First-principles data

| Formula | Symmetry | System | Functional | Remark | Result | observed |
|---|---|---|---|---|---|---|
| monoclinic Sc₅Ta₅Ge₆ | No. 6 | substitutional bismuth impurity at the germanium site (site 3 of 6), 16.7% Bi substitution | PBE | - | density of states within about 0.4 eV of the Fermi energy 0.710 states/eV per atom | - |
| tetragonal Mg₃F₂Br₄(100) surface | No. 139 | film 7.8 angstroms in thickness | PBE | - | electron affinity 3.47 eV | - |
| tetragonal BaAgNiP₂ | No. 119 | - | MACE-MPA-0 (machine-learned potential) | doubtful: it relaxed to a cell whose proportions differ from the given one's by over 8% | E_form -0.44 eV/atom | - |
| HfZrS3Te | P3m1 | - | PBE+D3(BJ) | - | bulk modulus B0 35 GPa | - |
| wurtzite AlP | P63mc | (10-10) surface, 13.5 Å film | LAK | - | IP 6.09 eV | - |
| ScAlN2 | R-3m | neutral Sc vacancy, 28-atom cell | PBEsol | doubtful: the moment doesn't fit the electron count, so bands are partly filled on this k-mesh | total spin moment per cell 0.533 μ_B; largest atomic spin magnetic moment 0.068 μ_B | - |
| triclinic PdBiSb(001) surface | No. 2 | film 19.0 angstroms in thickness | PBE | - | workfunction 3.94 eV | - |
| cubic Zn₃CdSe₄ | No. 215 | - | PBEsol | - | VRH shear modulus G 19.93 GPa; Hill-averaged Young's modulus 54.53 GPa; elastic stiffness coefficient c11 85.66 GPa; elastic stiffness coefficient c12 60.73 GPa; elastic stiffness coefficient c44 27.29 GPa; polycrystalline Poisson's ratio ν (Hill average) 0.368 | - |
| InSb | Cmc21 | under +3.6% of biaxial strain in the (11-20) plane | HSE06 | doubtful: the k-points may have missed a band edge, or a crossing of bands | calculated occupied-unoccupied gap 0.088 eV | - |
| monoclinic Al₂AsN(010) surface | No. 8 | film 7.1 angstroms in thickness | MACE-MPA-0 (machine-learned potential) | - | surface energy γ 0.51 J/m^2 | - |
| monoclinic Pt₃PdSi₄ | No. 6 | - | PET-OMat-S (machine-learned potential) | - | average volume per atom 15.3 Å3/atom | - |
| monoclinic Hf₂TaNbC₄ | No. 10 | neutral hafnium-on-niobium antisite, 32 atoms per supercell, pure elements as reference | SCAN | doubtful: it includes the strain energy of another functional's geometry | defect formation enthalpy ΔHf -1.01 eV | - |
| trigonal Sr₃ZrNb₂O₉ | No. 164 | - | SevenNet-l3i5 (machine-learned potential) | - | E_form -2.89 eV/atom | - |
| orthorhombic WMo₄C₅ | No. 38 | - | PBEsol | - | average volume per atom 10.2 Å3/atom | - |
| orthorhombic Th₂FeReB₈ | No. 38 | - | SCAN | - | calculated Eg 0.00 eV | - |
| monoclinic TiTaSi₄ | No. 11 | - | LDA | - | density of states within about 0.4 eV of the Fermi energy 0.409 states/eV per atom | - |
| monoclinic hafnium tetrachloride | No. 13 | - | r²SCAN | - | average electron effective mass 2.88 m_e | - |
| In2SeS | R3m | sheet, 4 layers | HSE06@PBE | - | calculated smallest valence-to-conduction band gap at the same k-point 1.346 eV | - |
| trigonal SrMg₂N₂ | No. 164 | - | PBE | - | cell length a 3.639 Å; c-axis length 6.397 Å; crystallographic density Dx 3.717 g/cm3; average nearest-neighbor distance 2.294 Å; minimum interatomic distance 2.177 Å | a = 3.622, c = 6.359 Å |
| InAlN2 | R3m | neutral Al vacancy, 28-atom cell | r²SCAN | - | total spin moment per cell 3 μ_B; largest atomic spin magnetic moment 0.480 μ_B | - |
| orthorhombic ZrNiGe₂(100) surface | No. 31 | film 3.9 angstroms in thickness | PBE | - | surface energy γ 1.16 J/m^2 | - |
| tetragonal silver indium diselenide | No. 129 | - | PBEsol | - | E_form -0.28 eV/atom | AgInSe2 (I-42d): formation enthalpy -241.8 kJ/mol, or -0.6265 eV/atom |
| CdZnSe2 | Cm | (010) surface, 6.2 Å film | LDA | - | calculated smallest valence-to-conduction band gap at the same k-point 2.051 eV | bulk CdZnSe2 (alloy, F-43m): band gap 2.1 eV (experimental value quoted from Adachi's 2009 compilation) |
| rhombohedral MgZnSnGeO₆ | No. 146 | - | rigid-ion Morse (force field) | - | bulk modulus B0 161 GPa | - |
| monoclinic Pb₆S₃SeTe₂ | No. 12 | - | PBE | - | E_form -0.49 eV/atom | - |
| YCo2Ge2 | I4/mmm | (100) surface, 5.9 Å film | r²SCAN+rVV10 | - | density of states within about 0.2 eV of the Fermi energy 0.799 states/eV per atom | - |
| hexagonal MoSTe | No. 186 | two-dimensional structure, N = 2 layers | PBE+D3(BJ) | - | calculated Eg 0.00 eV | - |
| trigonal Si₂CGe | No. 156 | substitutional boron impurity at the carbon site (site 1 of 2), 1 of 8 replaced | LAK | doubtful: it includes the strain energy of another functional's geometry | substitution energy -1.20 eV | - |
| marcasite-type ruthenium diantimonide(100) surface | - | film 12.0 angstroms in thickness | HSEsol | doubtful: the step to a band edge, which was taken from another method's bands, may not hold here | workfunction 4.86 eV | - |
| orthorhombic CsKTe₃ | No. 36 | - | PBE | - | E_form -0.72 eV/atom | - |
| orthorhombic Ti₂IrNiSi₂(100) surface | No. 31 | film 7.4 angstroms in thickness | PBEsol | - | workfunction 4.57 eV | - |
| orthorhombic PdAuSn₈ | No. 21 | - | PBEsol | - | cell length a 6.464 Å; unit cell dimension b 11.51 Å; c-axis length 6.499 Å; crystallographic density Dx 8.608 g/cm3; average nearest-neighbor distance 2.794 Å; minimum interatomic distance 2.782 Å | - |